Simulation summary

RbNaMgO2 in C2/c, at 20 GPa by DFT (PBEsol) => lowest q = 0 optical phonon frequency ν_opt (minus sign if imaginary) 75.87 cm^-1, average high-frequency dielectric constant 3.137, n∞ (orientational average) 1.771
Be₂Ru in P6₃/mmc by DFT (PBEsol) => mean density of states in a window of roughly ±0.4 eV centred on EF 0.619 states/eV per atom
ordered Mg₀.₂Zn₀.₈Se₀.₂Te₀.₈ in R3m by DFT (PBEsol) => lowest q = 0 optical phonon frequency ν_opt (minus sign if imaginary) 25.73 cm^-1
TiSiC₂ in P6₃mc by DFT (PBEsol) => C13 129.4 GPa, C33 244.0 GPa, C44 54.29 GPa, νH 0.320, longitudinal wave velocity of the polycrystalline aggregate 8.954 km s⁻¹, polycrystalline transverse sound velocity 4.605 km s⁻¹
PdMn₇ in Fm3̄m, -3% equibiaxial strain in (001) by DFT-LDA (remark: doubtful) => atomic volume 10.4 Å^3/atom
NaYRuH₆ in F4̄3m by evGW0@r2SCAN => calculated energy gap 4.10 eV
SeOF₂ in P1 by PET-OMat-S+D3(BJ) (machine-learned potential) => atomic volume 17.7 Å^3/atom; vs experimental value: SeOF2 (Pca21): volume = 16.44 Å³/atom (diffraction)
Hg₂PI₂ in P1̄ by PET-OMat-S+D3(BJ) (machine-learned potential) => E_f -0.31 eV/atom